Calculations on SrCu<sub>2</sub>P<sub>2</sub> [I4/mmm] with r2SCAN yield a magnetic moment of 0.00 μB per atom. Calculations on fluorite-type CuAl2 [Fm-3m] with r2SCAN yield a density of 4.14 g/cm³, an energy above competing phases of -51 meV/atom, a cohesive energy of 3.90 eV/atom and a states at Fermi level of 0.27 per eV per atom. In experiments on CuAl2 (θ, tetragonal, I4/mcm), the density is 4.34 g/cm³. Calculations on Tc<sub>2</sub>RuP<sub>4</sub> [C2/m] with r2SCAN yield a density of 7.06 g/cm³, an energy above competing phases of 18 meV/atom, a cohesive energy of 5.26 eV/atom and a states at Fermi level of 0.25 per eV per atom. With r2SCAN, we obtain for MoSBr [F-43m] an electronic permittivity of 7.54, a lowest optical vibration at Γ of 109 cm⁻¹, a highest vibration at Γ, with the longitudinal shift of 467 cm⁻¹ and a polar coupling factor 1/ε∞ − 1/ε0 of 0.0113. Calculations on Cs<sub>2</sub>GeOSe<sub>2</sub> [C2/m] with HSE06 yield a calculated least direct gap of 3.38 eV. With r²SCAN+rVV10, we obtain for β-LiPb [Pm-3m] a volume of 21.8 Å³ per atom. Measurements on it find a volume of 21.84 Å³/atom (diffraction). With r²SCAN+rVV10, we obtain for CaTaO<sub>2</sub>N [Cc] a volume of 12.3 Å³ per atom. Calculations on TlAg<sub>2</sub>AlSe<sub>4</sub> [I-4] with r²SCAN+rVV10 yield a density of 5.99 g/cm³, an energy above competing phases of 31 meV/atom and a cohesive energy of 3.36 eV/atom. With r2SCAN, we obtain for Sr<sub>3</sub>Co(CN)<sub>3</sub> [P6<sub>3</sub>/m] a magnetic moment of 0.00 μB per atom. With r2SCAN, we obtain for GdFeH<sub>6</sub> [R-3m] a formation energy of -0.26 eV per atom. Calculations on β-TeO<sub>2</sub> [Pbca] with HSE06 yield a calculated band gap of 3.61 eV. Experiment gives TeO2 (Pbca) an optical gap of 3.7 eV (optical absorption). With r²SCAN with independent particles and HSE06's gap, at long wavelengths, we obtain for CsNbMoO<sub>6</sub> [Ima2] a long-wave birefringence by independent particles of 0.149 and a long-wave refractive index by independent particles of 2.14.